DFT results

stannite-type copper cadmium tin selenide; MS2; volume: 24.4 A^3/atom; vs lab value: volume 24.26 Å³/atom (diffraction)
aeschynite-type calcium metatantalate; r²SCAN0; static k value: 36.2; vs lab value: CaTa2O6 (phase not stated): static permittivity 21.2 (ceramic, sintered at 1600 C)